Calculated properties

CaTiPb2O6 (P4mm) / HSE06 / calculated smallest valence-to-conduction band gap at the same k-point: 3.065 eV
BaAl2SnO6 (P4/mmm), under 4 GPa / PET-OMat-S (machine-learned potential) / cell volume per atom: 11 Å3/atom
Al2SnI6 (R3) / SCAN+rVV10 / calculated energy gap: 2.2 eV
SnGeTe3 (P-31m), -3% (0001) biaxial strain / SCAN / electronic DOS in a window of about ±0.2 eV centered on the Fermi energy: 0.303 states/eV per atom
LaSH (P-6m2) / GW (G0W0@HSE06) / calculated energy gap: 3.3 eV
Sc2O3 (R-3c) / rigid-ion Morse (force field) / total energy with respect to the Pbca structure: -29.33 meV per atom
C4H4O2 (P21), under 2 GPa / rVV10 / cell volume per atom: 9 Å3/atom; vs lab value: C4H4O2 (P21) at ambient pressure: volume = 10.67 Å³/atom (226 K, diffraction)
PbSi7C2 (Cm) / GFN1-xTB (tight binding) / electronic DOS in a window of about ±0.2 eV centered on the Fermi energy: 0.067 states/eV per atom